Compound & Space group & System & Method & Remark & Result & experiment \\
\hline
B$_{4}$In$_{2}$Mn$_{3}$V & Cm & - & DFT-PBEsol & - & mean Mn–neighbor distance (6 nearest neighbors) 2.145 Å; mean V–neighbor distance (6 nearest neighbors) 2.184 Å & - \\
spinel MgIn2O4 & Fd-3m & - & DFT-PBEsol & - & ρ 5.890 g/cm^3; ⟨d$_{NN}$⟩ 2.076 Å; lattice constant a 8.951 Å; mean Mg–neighbor distance (4 nearest neighbors) 2.032 Å & a = 8.81 Å (spinel, inverse spinel) \\
BiCl$_{3}$ & Pm$\bar{3}$m & - & DFT-PBEsol & - & cell volume per atom 38.6 Å³/atom & BiCl3 (Pna21): volume = 27.58 Å³/atom (diffraction) \\
L12 ScPd3 & Pm-3m & neutral Sc vacancy, 32-atom cell & DFT-PBEsol & - & average outward displacement of the defect's nearest neighbors -0.030 Å; maximum atomic displacement in the host lattice 0.030 Å & - \\
rock-salt AgCl & Fm-3m & (001) surface, 8.2 Å film & DFT-PBEsol & - & VBM depth below vacuum 5.37 eV & AgCl (Fm-3m): ionisation energy = 6 eV (photoemission threshold) \\
SrPd2As2 & I4/mmm & neutral Sr vacancy, 25-atom cell & DFT-PBEsol & - & mean density of states in a window of roughly ±0.4 eV centred on E$_{F}$ 0.511 states/eV per atom & - \\
Pd$_{2}$Si$_{2}$Th & I4/mmm & (1 0 0) surface plane, 8.4 Å film & DFT-PBEsol & - & theoretical E$_{gap}$ 0.00 eV & - \\
BiSbTe$_{3}$ & R3m & nanosheet, 3 layers & rev-vdW-DF2 & doubtful & conduction band minimum below the vacuum level 4.67 eV & - \\
2H-S$_{2}$W & P6$_{3}$/mmc & neutral interstitial W (W$_\text{i}$), 24-atom cell, S-rich & rev-vdW-DF2 & - & defect formation enthalpy ΔH$_{f}$ 6.71 eV & - \\
Bi2S3 & - & sheet & PBE+D3(BJ) & - & VBM depth below vacuum 6.38 eV & - \\
Cu$_{6}$GaSn & P$\bar{6}$m2 & neutral interstitial H atom (H$_\text{i}$), 24-atom cell & vdW-DF-cx & - & mean density of states in a window of roughly ±0.4 eV centred on E$_{F}$ 0.278 states/eV per atom & - \\
HfS$_{8}$Sn$_{3}$ & P$\bar{3}$m1 & nanosheet, 1 layer & rVV10 & - & conduction band minimum below the vacuum level 6.09 eV & - \\
ordered Sn$_{0.25}$Ge$_{0.5}$Si$_{0.25}$O$_{2}$ & Pm & - & MACE-MPA-0 (machine-learned potential) & - & cell volume per atom 10.0 Å³/atom & - \\
Pt$_{2}$Si & I4/mmm & neutral antisite Pt on the Si sublattice (PtSi), 24-atom cell, Pt-rich & DFT-PBE & doubtful: it includes the strain energy of another functional's geometry & defect formation enthalpy ΔH$_{f}$ 1.96 eV & - \\
CaCdGe$_{2}$Li$_{4}$ & R$\bar{3}$m & In substituting for Ca (InCa), 1 in 4 & DFT-PBE & - & mean density of states in a window of roughly ±0.4 eV centred on E$_{F}$ 0.250 states/eV per atom & - \\
ordered BiBr$_{0.5}$I$_{2.5}$ & Cm & nanosheet, 2 layers & r2SCAN+D4 & doubtful & conduction band minimum below the vacuum level 4.08 eV & - \\